Simulation summary

Within DFT (PBE), Sn8Ga8Co3Er4 [P4/mmm] is found to have an a-axis lattice constant of 6.258 Å and a cell length c of 12.05 Å. Si4C3Ge [P3m1] (under an applied pressure of 3 GPa) was studied in rev-vdW-DF2, where its a-axis lattice constant equals 3.024 Å, its cell length c equals 12.98 Å, its ρ equals 3.569 g/cm^3, its mean nearest-neighbor separation equals 1.945 Å, its shortest Si–neighbor distance in the first coordination shell equals 1.861 Å and its longest Si bond length in the first coordination shell equals 1.894 Å. Within DFT-LDA, CoKO2 [Cmme] is found to have an a-axis lattice constant of 5.215 Å, a unit cell dimension b of 5.217 Å, a cell length c of 7.726 Å, a ρ of 4.109 g/cm^3, a mean nearest-neighbor separation of 2.010 Å and a shortest O–neighbor distance in the first coordination shell of 1.725 Å. In the lab, CoKO2 (tetragonal, P4/nmm) shows a density of 3.65 g/cm³ (powder, directly measured, not X-ray density). Within DFT (PBE), cubic Laves phase Cr2Nb is found to have an a-axis lattice constant of 6.941 Å, a ρ of 7.823 g/cm^3, a mean nearest-neighbor separation of 2.595 Å, a shortest Cr–neighbor distance in the first coordination shell of 2.454 Å and a longest Cr bond length in the first coordination shell of 2.454 Å. When it is measured, a = 6.99 Å and the density is 7.76 g/cm³. Within DFT (PBEsol), In6AsSb5 [Pm] is found to have an a-axis lattice constant of 7.898 Å, a unit cell dimension b of 4.564 Å, a cell length c of 11.17 Å, a ρ of 5.662 g/cm^3, a mean nearest-neighbor separation of 2.760 Å and a β angle of the conventional unit cell of 90.06 deg. InGaPSb [P3m1] was studied in DFT (PBEsol), where its a-axis lattice constant equals 4.221 Å, its cell length c equals 6.953 Å, its ρ equals 5.220 g/cm^3, its mean nearest-neighbor separation equals 2.480 Å, its shortest In–neighbor distance in the first coordination shell equals 2.571 Å and its longest In bond length in the first coordination shell equals 2.818 Å. Ru2PS2Br [P2_1] (+2.25% biaxial strain parallel to (001)) was studied in DFT-LDA, where its a-axis lattice constant equals 5.830 Å, its unit cell dimension b equals 5.796 Å, its cell length c equals 5.698 Å, its ρ equals 6.507 g/cm^3, its mean nearest-neighbor separation equals 2.266 Å and its shortest Br–neighbor distance in the first coordination shell equals 2.465 Å. Within DFT (PBE), ScAlN2 [C2/m] (-1.6% biaxial strain in the (010) plane) is found to have an a-axis lattice constant of 15.60 Å, a unit cell dimension b of 3.072 Å, a cell length c of 5.234 Å, a ρ of 4.200 g/cm^3, a mean nearest-neighbor separation of 2.106 Å and a shortest N–neighbor distance in the first coordination shell of 2.058 Å.